* Cu3MoTe4 in P-43m: r²SCAN+rVV10 magnetization M 0.12 μB per atom
* Si2(CN2)N2 in Aea2, (110)-oriented surface: r²SCAN+rVV10 (remark: perhaps lowered by a distortion) surface energy γ 1.57 J/m^2
* Tb2W2C3 in C2/m: PBEsol+DMFT at 600 K with a fixed double counting, paramagnetic (remark: 4f levels left out; 4f moments left out) Eg (DMFT, paramagnetic) 0.0 eV, correlation-induced mass enhancement calculated with DMFT 1.04, Sommerfeld parameter γ per f.u. in dynamical mean-field theory (DMFT) 4.2 mJ/(mol K²), max. local √⟨m_z²⟩ (DMFT) 1.70 Bohr magnetons, largest screened local moment along one axis from paramagnetic DMFT 0.06 Bohr magnetons
* As4S4 in C2/c: DD-r²SCANH with spin-orbit coupling calculated energy gap 2.85 eV; vs lab value: As4S4 (realgar, P21/c): band gap = 2.5 eV
* CaNi4O8 in R-3m: PBEsol+DMFT at 600 K magnetic-ion contribution to the states at the poorer edge of the DMFT gap (0 if there is no gap or a wide band sets it) 0.00 %
* InGaAsP in R3m, (01-15) surface: DFT (r2SCAN) surface energy γ 0.78 J/m^2
* Cu2CdGeTeS3 in Cm: hybrid DFT (HSE06) calculated energy gap 1.21 eV
* BaCuSF in P4/nmm: hybrid DFT (HSE06) calculated smallest direct band-gap energy Eg,dir 2.76 eV; vs lab value: band gap = 3.2 eV (optical measurement)
* CdIn2GeN4 in I-42m: r²SCAN+rVV10 crystal density 6.88 g cm⁻³, energy relative to the most stable decomposition products 12 meV/atom, cohesive energy (E_coh) 3.88 eV per atom
* Mg2TaN3 in Cmc2_1: DFT (r2SCAN) crystal density 5.70 g cm⁻³, energy relative to the most stable decomposition products 53 meV/atom, cohesive energy (E_coh) 5.56 eV per atom
* In2GeSe in I-42d: HSE06 with spin-orbit coupling calculated energy gap 0.32 eV
* Ag2Al2Te3S in C2: the RPA on the bulk modulus (on r²SCAN's orbitals) RPA bulk modulus 50.5 GPa